{"formula": "magnesium telluride (MgTe)", "sg": "P4_2/mnm", "case": "-0.5% [100] uniaxial strain", "xc": "DFT-HSE06", "mean atomic volume [Å^3/atom]": 35.1, "measured": "unstrained MgTe (P63mc): volume 32.42 Å³/atom (diffraction)"}
{"formula": "Co2LaB2", "sg": "I4/mmm", "case": "at the lattice parameters of LaTi2B2", "xc": "SCAN", "near-Fermi-level density of states (DOS, window half-width ≈ 0.2 eV) [states/eV per atom]": 0.851}